With r2SCAN, we obtain for monoclinic Ga₄SiGeO₂ [C2] a mean atomic volume of 16.8 Å³/atom.
Calculations on orthorhombic HfTaCr [Imma] with r2SCAN yield a mean atomic volume of 17.1 Å³/atom.
With HSE06, we obtain for monoclinic ZrMn₃In₆ [Pm] a mean atomic volume of 21.4 Å³/atom.
Calculations on rhombohedral Rb₂AuCl [R-3m] with HSE06 yield a mean atomic volume of 40.9 Å³/atom.
Measurements on RbNa2AuO2 (Pnnm) find a volume of 18.90 Å³/atom (diffraction). Calculations on RbNa2AuO2 [Pnnm] with HSE06 yield a mean atomic volume of 19.2 Å³/atom.
With r2SCAN, we obtain for orthorhombic BaIn [Cmcm] a mean atomic volume of 36.4 Å³/atom.
Calculations on cubic Rb₂LiAlH₆ [Fm-3m] with HSE06 yield a mean atomic volume of 13.1 Å³/atom.
With PBEsol, we obtain for tetragonal Nb₂Mo [I4/mmm] a mean atomic volume of 16.7 Å³/atom.
With HSE03, we obtain for hexagonal LiY₃ [P6₃/mmc] a mean atomic volume of 30.7 Å³/atom.
Calculations on Mo2W3Al [Cm] with EAM (force field) yield a mean atomic volume of 16.1 Å³/atom.
With PBEsol, we obtain for Pb12S10TeSe [C2/m] a mean atomic volume of 26.6 Å³/atom.
Calculations on triclinic SnGe₂SiC₂ [P1] with MACE-MPA-0 (machine-learned potential) (remark: doubtful: it relaxed to a cell whose proportions differ from the given one's by over 8%) yield a mean atomic volume of 16.4 Å³/atom.
With r2SCAN, we obtain for orthorhombic Co₂CuAgAl₄ [C222] a mean atomic volume of 12.9 Å³/atom.
Calculations on tetragonal BaPdGeSi₂ [I4mm] with r2SCAN yield a mean atomic volume of 20.6 Å³/atom.
Calculations on triclinic Pd₁₃Sn₂ [P-1] with PBEsol yield a mean atomic volume of 15.1 Å³/atom.
Calculations on trigonal Ru₂CoAl₃ [P-3m1] with PBEsol yield a mean atomic volume of 12.6 Å³/atom.